formula  space group  system  method  remark  result  experiment
TeBiCl  P3m1  -  PBEsol+D3  doubtful: it relaxed to a cell whose proportions differ from the given one's by over 8%  enthalpy of formation -0.73 eV atom⁻¹  TeBiCl (P63mc): formation enthalpy = -165 kJ/mol, or -0.571 eV per atom (give or take 0.023, at 298 K, from vapour pressures)
ordered W₁.₅Mo₀.₅Si  Fmm2  +2% uniaxial strain along [100], other dimensions held  DFT-PBEsol  -  DOS within ~0.2 eV of EF 0.640 states/eV per atom; strain energy per atom 7.468 meV atom⁻¹; applied uniaxial stress (σ > 0 for tension) 8.177 GPa  -
Mo₃CAs  Cmcm  -  DFT-r2SCAN  -  a-axis length 3.132 angstrom; length of lattice vector b 10.94 angstrom; unit-cell edge length c 7.964 angstrom; volumetric mass density 9.123 g/cm^3; average nearest-neighbor distance ⟨dNN⟩ 2.192 angstrom; shortest Mo nearest-neighbour distance 2.052 angstrom  -
SnCrSrBaO₆  F-43m  -3% biaxial strain in the (001) plane  DFT-HSE06  -  maximum local spin moment 1.943 Bohr magnetons  -
Ga₂S₃  I4₁md  +2% uniaxial strain along [001]  DFT-r2SCAN  -  directionally averaged hole effective mass (harmonic mean) 0.679 m₀; strain energy per atom 1.421 meV atom⁻¹; applied uniaxial stress (σ > 0 for tension) 1.078 GPa  -
NiAs-type NbS  P63/mmc  -  vdW-DF2  -  elastic Debye temperature θD 462.6 K  -
CoV₄Nb  F-43m  -  DFT-HSE06  -  theoretical VBM–CBM gap 0.00 eV  -
Cd₄SSe₂Te  I-42m  -  DFT (LDA)  -  theoretical Eg^dir 0.517 eV  -
Sn₂Zn₄Rh₈CdMg  I4/mmm  -  SevenNet-l3i5 (machine-learned potential)  -  bulk modulus B 170 GPa  -
LuSeO₃F  P-1  -1.5% biaxial strain in the (001) plane  DFT-PBEsol  -  directionally averaged hole effective mass (harmonic mean) 1.949 m₀  -
In3Ga2Sb5  I-4m2  -  DFT-HSE06  -  theoretical VBM–CBM gap 0.28 eV  -
CrW₃Zr₂  R-3m  -  LAK  doubtful: it includes the strain energy of another functional's geometry  enthalpy of formation 0.02 eV atom⁻¹  -